Task: estimate the r²SCAN result for AlCsS₂ (Ama2).
Answer: volume 35 Å^3/atom

Task: estimate the r2SCAN+D4 result for Ag₄NaCl₅ (I4/mmm).
Answer: volume 21 Å^3/atom

Q: What does PBEsol give for Be₄CsP₃ (P4/mmm)?
A: The volume is 17 Å^3/atom.

Experiment gives unstrained LuVO4 (I41/amd) a volume of 12.80 Å³/atom (298 K, diffraction).
Q: What does r²SCAN give for scheelite-type LuVO4 (I41/a) (-2.4% biaxial strain in the (110) plane)?
A: The volume is 11 Å^3/atom.

Task: estimate the HSE06 result for ordered K₀.₅Na₀.₅LiSe (P4mm).
Answer: volume 23 Å^3/atom

Experiment gives TiNi2Ga (Fm-3m) a volume of 12.71 Å³/atom (diffraction).
Q: What does PBEsol give for TiNi2Ga (P4/mmm)?
A: The volume is 13 Å^3/atom.

Q: What does PBEsol give for K₃ClBr₂ (P3̄m1) (at a pressure of 1 GPa)?
A: The volume is 32 Å^3/atom.

Q: What does HSE06 give for NiN (F-43m)?
A: The volume is 10 Å^3/atom.

Task: estimate the PBEsol result for AlNaSeS (C2).
Answer: volume 23 Å^3/atom

Q: What does HSE06 give for Pd₉Fe₂Hf (P3̄m1) (remark: not the ground state)?
A: The volume is 15 Å^3/atom.

Q: What does r2SCAN+rVV10 give for SrClI (C2/m)?
A: The volume is 36 Å^3/atom.

Task: estimate the r²SCAN result for IrScSi₃ (I4mm).
Answer: volume 16 Å^3/atom